Compound; Space group; System; Functional; Remark; Result; observed
yttrium nitride (Y3N2); #166; at the lattice parameters of Sc3N2; r2SCAN+SOC; -; density of states within about 0.2 eV of the Fermi level 0.560 states/eV per atom; -
SrMgZn; P4/nmm; -; r2SCAN+SOC; -; density of states within about 0.2 eV of the Fermi level 0.652 states/eV per atom; -
LiInSeS; #24; -; r2SCAN; -; formation energy -1.1 eV per atom; -
silicon carbide; #44; (100) biaxial strain, ε = -1.6%; GW (G0W0 from r2SCAN); -; calculated band gap 1.4 eV; unstrained SiC (6H, P63mc): band gap = 3.02 eV (indirect)
aluminum antimonide; #136; -; PBEsol; doubtful: two programs disagree under PBEsol; mean lattice thermal conductivity at 300 K with a single isotope of each element 12.32 W/(m K); -
RbKNaP; F-43m; -; PBE0; -; calculated band gap 2.2 eV; -
Ni3Sn-type La3Al; P63/mmc; -; HSE06; -; formation energy -0.3 eV per atom; -
Sn2PbSiO8; #12; -; PBEsol; doubtful: the gap is so narrow that the bands may be inverted; mean electron effective mass 0.17 electron masses; -
WMoS4; Cm; -; PBEsol+DMFT; -; "largest lasting moment of a d shell in the paramagnet 0.000 μB; largest instantaneous moment of a d shell 1.720 μB"; -
PbGe3Si; #44; uniaxial strain ε = -3% along [010]; HSE06; -; "density of states within about 0.2 eV of the Fermi level 0.040 states/eV per atom; energy relative to the unstrained cell 7.800 meV/atom; uniaxial stress, positive in tension -3.293 GPa"; -
Pd3AgAuSn intermetallic; #6; -; r2SCAN+SOC; -; volume 17 Å³ per atom; -
LiCuGa2Se2S2; #5; (010) biaxial strain, ε = +1.2%; r2SCAN; -; lowest optical phonon at the zone centre (negative if imaginary) 74.74 cm⁻¹; -
beryllium zinc selenide (Be2ZnSe3); #9; -; HSE06; -; mean distance from Zn to its 4 nearest neighbours 2.442 Å; -
Pt4NiAu; P4/mmm; -; LDA; doubtful: it includes the strain energy of another functional's geometry; formation energy 0.0 eV per atom; -
tetragonal scheelite BVO; #88; (110) biaxial strain, ε = +3%; r2SCAN; -; volume 13 Å³ per atom; unstrained BiVO4 (Pbcn): volume = 13.51 Å³/atom (diffraction)
rubidium calcium chloride (RbCa2Cl5); #71; -; r2SCAN+D3(BJ); -; mean electron effective mass 0.92 electron masses; -
MgZr2Rh; P4mm; -; MS-B86bl; -; "density of states within about 0.2 eV of the Fermi level 0.500 states/eV per atom; mean Fermi velocity 3.918 10⁵ m/s"; -
CuAu-ordered GaAlN2; P-4m2; +3.38% shear strain between [100] and [001]; LDA; -; calculated band gap 2.8 eV; -
LuRhAu2 intermetallic; #123; -; PBEsol+DMFT; -; calculated band gap 0.0 eV; -
Ba4ZnAu; P4/mmm; -; PBEsol; -; volume 41 Å³ per atom; -
CsBi2F7; Cmmm; at 2.5 GPa; SevenNet-l3i5 (machine-learned potential); -; volume 19 Å³ per atom; -
zinc germanate; #65; -; r2SCAN; -; lowest optical phonon at the zone centre (negative if imaginary) 81.31 cm⁻¹; -
Fe2CoGa; F-43m; -; revTPSS; -; formation energy -0.2 eV per atom; -
TaNb2Si2C5; #156; -; r2SCAN; -; calculated band gap 0.0 eV; -